According to r²SCAN, Li₂BiSe₂Br in P-3m1 has a formation enthalpy of -1.1 eV per atom.
According to r²SCAN, LuNiGeSi₂ in Cmmm has a formation enthalpy of -0.6 eV per atom.
At the HSE06+D3 level, Hg₃HfCl₆ in R-3 shows a cell volume per atom of 28 Å^3/atom.
At the r²SCAN with independent particles and r²SCAN's gap, where absorption reaches 1 per μm level, RbLi₂Sb in Pmmn (gap: own, wavelength: 589, thickness: 500) shows an absorption onset (α = 1 μm⁻¹) of 1.76 eV.
According to HSE, spinel zinc aluminum selenide has a calculated VBM–CBM gap of 2.5 eV. Experiment gives ZnAl2Se4 (I-4) a band gap of 3.52 eV (13 K, optical energy gap).
According to r²SCAN, rhodium sesquioxide (Rh₂O₃) in Pbcn (temperature: 300) has a LTC in the direction of easiest heat flow at 300 K from the phonon Boltzmann equation at the r2SCAN level of 51.06 W/(m·K), an average lattice thermal conductivity κL at 300 K without isotope scattering (Boltzmann transport equation, r2SCAN) of 48.20 W/(m·K), a relative weight of four-phonon processes in the scattering of heat-conducting phonons at 300 K (r2SCAN Boltzmann transport) of 2 % and a mean free path above which phonons carry half of the heat at 300 K (Boltzmann transport, r²SCAN) of 121.1 nm.
At the isotropic Eliashberg theory in PBEsol level, SrCuSi₃ in I4mm shows a superconducting transition temperature from isotropic Eliashberg theory of 0.0 K.
According to r²SCAN, CaAg5P in I4/mmm has a formation enthalpy of -0.3 eV per atom.
According to rev-vdW-DF2, rubidium triiodide (RbI₃) in Fmmm has a calculated minimum direct energy gap of 0.88 eV.
According to r²SCAN+rVV10, montroydite (mercury oxide) has a theoretical density of 11.23 g cm⁻³, an energy above the convex hull of competing phases of -417 meV per atom and a cohesive energy Ec of 2.24 eV per atom. When it is measured, the density is 11.1 g/cm³ (montroydite) and the cohesive energy is 400 kJ/mol (heats of formation).
According to linear response in PBEsol, ThRhP in I4₁md has an electron-phonon coupling constant of 0.82.
At the optB86b-vdW level, TiGeTe in P4/nmm shows a cell volume per atom of 19 Å^3/atom.